First-principles data

Compound; Space group; System; Functional; Remark; Result; observed
Sn3GeTe2Se2; Cm, monoclinic; -; r2SCAN meta-GGA; -; calculated E_g 0.0 eV; -
Mo3C2P; R32; neutral Mo vacancy, 24-atom cell, from the pure elements; DFT (PBE); -; ΔE_f 4.0 eV; -
Hg4ZnSe5; R3m; (11-20) surface, 6.4 Å film; DFT (PBEsol); -; ionization potential (IP) 5.4 eV; -
Ag3In2BiO6; C2/m, monoclinic; -; HSE06 hybrid DFT; doubtful: it includes the strain energy of another functional's geometry; enthalpy of mixing ΔH_mix from the R-3m end members AgInO2 and AgBiO2 -2.583 meV/atom; -
Mg5ZnO6; P-6m2; neutral O vacancy (site 4 of 4), 36-atom cell, from the pure elements; PBEsol+D3(BJ); doubtful: it includes the strain energy of another functional's geometry; ΔE_f 4.8 eV; -
HfGeO4; Cmmm; -; DFT (PBEsol); -; low-frequency dielectric constant 20; -
Ge2CO2; I-4m2; sheet, 1 layer; r2SCAN+D3(BJ); -; enthalpy of formation -0.8 eV atom⁻¹; -
Ba3P4; Cc, monoclinic; lanthanum substitutional on barium (La_Ba) (site 2 of 2), 1 out of 12; r2SCAN meta-GGA; -; substitution energy E_sub 0.0 eV; -
SrSiN2; P21/c, monoclinic; -; DFT (PBEsol); -; "a 5.940 Å; b lattice parameter 7.258 Å; lattice constant c 5.511 Å"; a = 5.975, b = 7.283, c = 5.497 Å (150 K, X-ray diffraction, on the paper's own axes)
L10 NiFe; P4/mmm, tetragonal; (101) surface plane, thickness t = 8.2 Å; DFT (PBE); -; "density of electronic states g(E) within roughly 0.2 eV on either side of the Fermi level 0.924 states/eV per atom; spin polarisation in the vicinity of the Fermi level -64.90 %; maximum site-projected spin moment 2.828 Bohr magnetons"; -
NiAs-type MgTe; -; (10-10) surface plane, thickness t = 14.5 Å; HSE06 hybrid DFT; -; calculated E_g 1.9 eV; bulk MgTe (F-43m): band gap = 3.67 eV (2 K)
Fe4MnCo2Pt; P4/mmm, tetragonal; -; r2SCAN meta-GGA; -; enthalpy of formation -0.1 eV atom⁻¹; -
Ni2AuAg; C2/m; (010) surface, 4.2 Å film; PET-OMat-S (machine-learned potential); -; specific surface energy 1.3 J m-2; -
2H-Si; -; -; DFT (PBE); -; mean atomic volume 21 Å³ per atom; Si (Fd-3m): volume = 20.02 Å³/atom (300 K, diffraction)
FeNi6; R-3m, rhombohedral; manganese substitutional on nickel (Mn_Ni) (site 1 of 3), with 4.17% manganese; DFT (PBE); -; "a 2.499 Å; lattice constant c 43.06 Å; average distance from the dopant site to its 12 nearest neighbors 2.526 Å; volumetric strain based on volume per atom 0.740 %"; -
Y3NbO7; Cmcm, orthorhombic; -; r2SCAN meta-GGA; -; reciprocal of the direction-averaged inverse hole effective mass 2.017 m_0; -